Computed values

compound  space group  system  experiment  functional  remark  result
orthorhombic TiSiO₄ (titanium orthosilicate)  Cmmm  +2% biaxial strain in the (001) plane  -  DFT-PBEsol  -  computed band gap E_g 1.13 eV
In4Sb3P  P-43m  -  -  DFT-PBE  -  min. optical phonon freq. at Γ (imag. as negative) 40.27 cm-1
Mn3Sn  I4/mmm  +2.4% biaxial strain in the (001) plane  unstrained Mn3Sn (P63/mmc): volume = 15.77 Å³/atom (diffraction)  DFT-PBEsol  -  average volume per atom 13.9 Å³/atom
monoclinic CoPtGeSi  Pm  +0.75% biaxial strain in the (001) plane  -  DFT-PBE  -  maximum first-shell bond length around germanium 2.866 Å; ε_⊥ (normal to the (001) plane) -0.730 %
orthorhombic tin scandium tantalum oxide Sn₂ScTaO₆  Pmm2  -  -  DFT (LDA)  -  electron band mass 0.32 m0
rock salt strontium selenide  Fm3̄m  -  volume = 30.23 Å³/atom (diffraction)  DFT-r2SCAN  -  average volume per atom 30.9 Å³/atom
γ-CuBr  F-43m  +0.8% uniaxial strain along [110]  -  PET-MAD-S 1.6 (machine-learned potential)  -  min. optical phonon freq. at Γ (imag. as negative) 134.3 cm-1
ilmenite-type MnNiO3  R-3  -0.8% biaxial strain in the (11-20) plane  -  DFT-PBEsol  -  ε_⊥ (normal to the (112̄0) plane) 0.647 %
orthorhombic lead zirconium titanium oxide Pb₃ZrTi₂O₉  Pmm2  +1% biaxial strain in the (001) plane  -  GLLB-SC  -  computed direct gap E_g,dir 3.796 eV
trigonal rubidium tantalum niobium oxide Rb₃Ta₂NbO₉  P3̄m1  -  -  SevenNet-l3i5 (machine-learned potential)  -  Voigt–Reuss–Hill shear modulus 112.8 GPa; E_VRH 279.7 GPa; C11 322.0 GPa; C12 97.62 GPa; C13 117.1 GPa; C33 302.5 GPa
tetragonal K₃Cl₂Br  I4/mmm  +3% uniaxial strain along [110]  -  DFT-PBE  without LO-TO splitting  highest-frequency Γ mode without LO–TO splitting 139 cm-1
V2MnCoP2  R3m  -  -  MACE-MPA-0 (machine-learned potential)  -  formation energy from the elements -0.46 eV atom⁻¹
C40 chromium disilicide  P6₂22  -  smallest direct gap = 0.67 eV (optical absorption)  GW (G0W0 from PBE)  -  computed direct gap E_g,dir 0.723 eV
orthorhombic yttrium scandium indium nitride YScIn₂N₄  Pmmm  +1% uniaxial strain along [001]  -  PET-MAD-S 1.6 (machine-learned potential)  -  strain energy 1.249 meV/atom; uniaxial tensile stress (negative in compression) 3.106 GPa
NaNO2  Imm2  +0.8% uniaxial strain along [010]  unstrained NaNO2 (Imm2): volume = 13.92 Å³/atom (diffraction)  CHGNet 0.3.0 (machine-learned potential)  doubtful: it relaxed to a cell whose proportions differ from the given one's by over 8%  average volume per atom 14.0 Å³/atom
Au2Ga5  I4/mmm  at 8 GPa  -  DFT-PBE  -  average volume per atom 16.7 Å³/atom